Simulation summary

GaAg2Rb3S4 (P21/c, #14) | r2SCAN+rVV10 | density 3.75 g/cm³ | energy above competing phases 36 meV/atom | cohesive energy 3.37 eV/atom
SnZnO2F2 (Pmmm, #47) | HSE06 | computed least direct gap 3.29 eV
TaFeCdCaO6 (R3, #146) | r2SCAN+U | volume 11.8 Å³/atom
Rb2YScS4 (R-3m), (01-12) surface | r²SCAN | surface energy 0.49 J/m2
Al2Si (Immm, #71) | r²SCAN | formation energy 0.20 eV/atom
Te8S (C2, #5) | r²SCAN | volume 35.3 Å³/atom
Al7O23P5 (C2, #5) | r²SCAN | shear modulus 35 GPa | Young's modulus 82 GPa
MAX-phase GaTi2N, spin-orbit: if heavy | anisotropic Eliashberg theory in r2SCAN | superconducting temperature by anisotropic Eliashberg theory in r2SCAN, with any correction for spin-orbit coupling 0.0 K
hexagonal GeO2 | B3LYP | volume 14.6 Å³/atom; vs lab value: volume = 13.53 Å³/atom (diffraction)
SnBeLi2Te4 (Pm, #6) | r2SCAN+rVV10, with independent particles | film's extinction coefficient k at 248 nm 2.14 | film's refractive index n at 248 nm 2.36
PrFeN2 (Cmcm), (110) surface | r²SCAN | surface energy 1.64 J/m2
HBO2 (P21, #4) | r²SCAN | static dielectric constant 6.4; vs lab value: HBO2 (HBO2-II, P21/c): static permittivity = 4.21 (ceramic, microwave frequency, 94.7% dense, cold sintered at 120 °C)
MgVO2 (P4/mmm), temperature: 300 | r2SCAN+U (remark: without scattering by spins) | lattice thermal conductivity in its best direction at 300 K by the Boltzmann equation in r2SCAN+U 43.63 W/(m K) | mean lattice thermal conductivity with one isotope of each element at 300 K by the Boltzmann equation in r2SCAN+U 42.59 W/(m K) | lattice thermal conductivity along a at 300 K by the Boltzmann equation in r2SCAN+U 43.63 W/(m K) | lattice thermal conductivity along b at 300 K by the Boltzmann equation in r2SCAN+U 43.63 W/(m K) | lattice thermal conductivity along c at 300 K by the Boltzmann equation in r2SCAN+U 35.86 W/(m K)
Hf2Zr2CN3 (R-3m), (01-15) surface | r²SCAN | work function 3.01 eV
As2Te2Se (R-3m, #166), carriers: electrons, per-atom: 0.05 | r²SCAN | superconducting temperature with 0.05 electrons per atom in r2SCAN 15.1 K | superconducting temperature by anisotropic theory with 0.05 electrons per atom in r2SCAN 15.4 K | electron-phonon coupling λ with 0.05 electrons per atom in r2SCAN 2.11 | logarithmic mean energy of the phonons that couple with 0.05 electrons per atom in r2SCAN 7.0 meV
Ca2GeSi3 (Imm2, #44) | r²SCAN | ratio of the second-greatest to the greatest of the three principal plasma energies 0.96 | share of sunlight that a flat surface absorbs 41 % | transmittance of daylight through a film 10 nm thick 40 % | plasmonic quality −ε1/ε2 at 555 nm 0.00 | reflectance at 555 nm 43 % | contrast of the reflectance between polarisations at 555 nm 5 points